Computed values

formula & space group & theory & remark & result & observed \\
\hline
Li3Mn2In3O8 & C222 & r2SCAN+U & - & largest atomic moment 4.25 μB; magnetisation 0.00 T; lead of parallel spins over the best other order -29 meV per magnetic atom & - \\
CeRbTe2 & R-3m, rhombohedral & r2SCAN+rVV10 & - & largest atomic moment 1.04 μB; magnetisation 0.00 T; lead of parallel spins over the best other order -1 meV per magnetic atom & - \\
Ba4MnO5 & Pmmn & DFT (PBE) & - & largest atomic moment 3.71 μB; magnetisation 0.00 T; size of the spin polarisation at Fermi level 0.0 %; lead of parallel spins over the best other order -130 meV per magnetic atom & - \\
MnHfSi & P-62m, hexagonal & DFT (r2SCAN) & - & largest atomic moment 3.11 μB; magnetisation 0.65 T; size of the spin polarisation at Fermi level 52 %; lead of parallel spins over the best other order 81.5 meV per magnetic atom & - \\
Fe2Sr2O5 & C2/c, monoclinic & r2SCAN+rVV10 & - & largest atomic moment 3.54 μB; magnetisation 0.00 T; lead of parallel spins over the best other order -380 meV per magnetic atom & Fe2Sr2O5 (Pnma): ordered moment 4.5 μB (for Fe, 77 K) \\
CoN & F-43m & DFT (r2SCAN) & - & largest atomic moment 1.12 μB; magnetisation 0.00 T; size of the spin polarisation at Fermi level 0.0 % & - \\
TcNa2O4 & Fd-3m, cubic & DFT (r2SCAN) & - & largest atomic moment 0.47 μB; magnetisation 0.13 T; size of the spin polarisation at Fermi level 100 %; lead of parallel spins over the best other order 21 meV per magnetic atom & - \\
Cr2RbCsF6 & I422, tetragonal & r2SCAN+U & - & largest atomic moment 3.09 μB; magnetisation 0.00 T; lead of parallel spins over the best other order -5 meV per magnetic atom & - \\
Mn11Co4O24 & Pmn21, orthorhombic & r2SCAN+U & the magnetic order is undecided & largest atomic moment 4.00 μB; magnetisation 0.72 T; lead of parallel spins over the best other order -37 meV per magnetic atom & - \\
full-Heusler SnTiFe2 & - & DFT (r2SCAN) & - & largest atomic moment 2.19 μB; magnetisation 0.00 T; size of the spin polarisation at Fermi level 0.0 % & - \\
SnPt2Gd & P63/mmc, hexagonal & DFT (PBE) & - & largest atomic moment 6.96 μB; magnetisation 0.00 T; size of the spin polarisation at Fermi level 0.0 %; lead of parallel spins over the best other order -1 meV per magnetic atom & - \\
CoCdO3 & P-1, triclinic & r2SCAN+U & - & largest atomic moment 0.97 μB; magnetisation 0.00 T & - \\
C14 Be2Fe & - & DFT (PBE) & - & largest atomic moment 1.94 μB; magnetisation 0.82 T; size of the spin polarisation at Fermi level 10 %; lead of parallel spins over the best other order 94 meV per magnetic atom & saturation moment per atom 0.65 μB (magnetization) \\
LiMnP & P4/nmm & r2SCAN+rVV10 & - & largest atomic moment 3.67 μB; magnetisation 0.00 T; lead of parallel spins over the best other order -534.3 meV per magnetic atom & - \\
cubic CrN & - & DFT (r2SCAN) & - & largest atomic moment 2.33 μB; magnetisation 0.00 T; lead of parallel spins over the best other order -249 meV per magnetic atom & ordered moment 2.4 μB (for Cr, in the orthorhombic phase below the Néel point, by neutron diffraction) \\
MoCrZnS4 & Imm2, orthorhombic & DFT (r2SCAN) & - & largest atomic moment 2.77 μB; magnetisation 0.00 T; lead of parallel spins over the best other order -106 meV per magnetic atom & - \\
KNiCrF6 & F-43m & DFT (PBE) & - & largest atomic moment 2.43 μB; magnetisation 0.47 T; lead of parallel spins over the best other order 20 meV per magnetic atom & - \\
V2F5 & C2/c, monoclinic & DFT (r2SCAN) & - & largest atomic moment 2.09 μB; magnetisation 0.67 T; lead of parallel spins over the best other order 3.6 meV per magnetic atom & - \\
TiLi2BO5 & P4/nmm, tetragonal & DFT (r2SCAN) & - & largest atomic moment 0.19 μB; magnetisation 0.14 T; size of the spin polarisation at Fermi level 99 %; lead of parallel spins over the best other order 11 meV per magnetic atom & - \\
RbMnAs & P4/nmm & hybrid DFT (HSE06) & - & largest atomic moment 4.36 μB; magnetisation 0.00 T & ordered moment 4.05 μB (for Mn, at 10.6 K, by neutron diffraction) \\
MnCs2F5 & P4/mmm, tetragonal & r2SCAN+U+rVV10 & - & largest atomic moment 3.28 μB; magnetisation 0.00 T; lead of parallel spins over the best other order -40 meV per magnetic atom & - \\
VFeO3 & R-3, rhombohedral & DFT (r2SCAN) & - & largest atomic moment 3.69 μB; magnetisation 0.70 T; size of the spin polarisation at Fermi level 100 % & VFeO3 (phase not stated): saturation moment per atom 0.03 μB (4.2 K, at 11 kG, weak net moment, vibrating coil magnetometer) \\
Sn3Mn2 & C2/m, monoclinic & DFT (r2SCAN) & - & largest atomic moment 3.88 μB; magnetisation 0.00 T; size of the spin polarisation at Fermi level 0.0 %; lead of parallel spins over the best other order -121 meV per magnetic atom & - \\
MoFeB & Pnma & DFT (r2SCAN) & - & largest atomic moment 2.15 μB; magnetisation 0.00 T; size of the spin polarisation at Fermi level 0.0 %; lead of parallel spins over the best other order -56.2 meV per magnetic atom & - \\